Calculated properties

rhombohedral CdHgZn2Se4 (space group #160) by HSE -> calculated direct band gap 1.008 eV
ScGaN2 (space group C2/m), on the lattice of ScInN2 by HSE -> calculated energy band gap 2.01 eV
tetragonal Al4Si (space group #87) by TPSS -> calculated energy band gap 0.00 eV
monoclinic CsGaSe2 (space group #15), at 1.5 GPa by r²SCAN -> a 7.429 Å, lattice parameter b 12.31 Å, lattice parameter c 6.135 Å, crystal density 4.689 g/cm^3, average nearest-neighbour interatomic distance 2.723 Å, minimum first-shell coordination distance d_min of Ga 2.408 Å [experimental value: CsGaSe2 (C2/c): a = 7.65 Å (293 K, powder X-ray diffraction, on the paper's own axes)]